Calculated properties

PdLu8Na7S16 (space group C2/m, no. 12) by hybrid DFT (HSE06) -> energy of formation -1.9 eV/atom
B2 OsZr, (110)-oriented surface by DFT (r2SCAN) -> surface energy 2.5 J/m2
Ni (space group Fm-3m) by r2SCAN+rVV10 -> density 9.36 g/cm³, energy above competing phases 0 meV/atom, cohesive energy 4.91 eV/atom, states at Fermi level 1.16 per eV per atom; vs observed: density = 8.9 g/cm³ (fcc, 298 K), cohesive energy = 430.1 kJ/mol (enthalpy of atomisation)
AlN by DFT (r2SCAN) -> volume 10 Å³/atom; vs observed: volume = 10.43 Å³/atom (diffraction)
ZrAu2Zn (space group Fm-3m), (111) surface by r2SCAN+rVV10 -> work function 4.7 eV
Ga16AsN15 (space group P3m1, no. 156) by r2SCANh -> computed band gap 1.6 eV
BiPO4 (space group P21/m, no. 11) by DFT (r2SCAN) -> net moment 0.0 μB/atom
ScAuSi (space group P-6m2), (20-23) surface by DFT (r2SCAN) -> surface energy 1.5 J/m2
CoCa15S16 (space group I4/mmm, no. 139) by DFT (r2SCAN) -> energy of formation -2.3 eV/atom
PtLu8Na7S16 (space group P1, no. 1) by hybrid DFT (HSE06) -> net moment 0.0 μB/atom
MgO by hybrid DFT (HSE06) -> computed least direct gap 6.61 eV; vs observed: band gap = 7.8 eV (direct)
La3TlO (space group Pm-3m), (111) surface by r2SCAN+rVV10 -> work function 3.3 eV
AlBaGeH (space group P3m1, no. 156), (11-20)-oriented surface by r2SCAN+rVV10 -> ionization energy 3.8 eV
AlSi31 (space group I-43m), (100) surface, another cut by DFT (r2SCAN) -> surface energy 1.5 J/m2
AlSrSiH (space group P3m1, no. 156) by r2SCAN+rVV10 -> density 3.15 g/cm³, energy above competing phases -57 meV/atom, cohesive energy 3.75 eV/atom
Cu26Y (space group Fm-3m, no. 225) by DFT (r2SCAN) -> energy of formation 0.0 eV/atom
AuSc2 (space group Pnma, no. 62) by DFT (LDA) -> shear modulus 32 GPa, Young's modulus 87 GPa
PbCu26 (space group Fm-3m, no. 225) by DFT-PBEsol -> net moment 0.0 μB/atom
Cu31Y (space group Pm-3m, no. 221), spin polarisation off by DFT (r2SCAN) -> density 8.94 g/cm³, cohesive energy 3.88 eV/atom, states at Fermi level 0.319 per eV per atom
CuBa2O2Br (space group R-3m, no. 166), (10-14)-oriented surface by r2SCAN+rVV10 -> ionization energy 3.6 eV
beta-V2O5, start: r²SCAN by G0W0@r2SCAN -> least direct gap by G0W0 from r2SCAN 3.13 eV, excess of the least direct gap over the band gap by G0W0 from r2SCAN 0.28 eV; vs observed: V2O5 (Pmmn): smallest direct gap = 2.3 eV (powder, diffuse reflectance)
AgSr2O2Cl (space group R-3m, no. 166), (10-14)-oriented surface by r2SCAN+rVV10 -> ionization energy 4.3 eV
In3Zr (space group I4/mmm, no. 139), (112)-oriented surface by r2SCAN+rVV10 -> surface energy 1.2 J/m2
YGeBr (space group P-3m1, no. 164) by r2SCAN+D4 -> energy of formation -1.3 eV/atom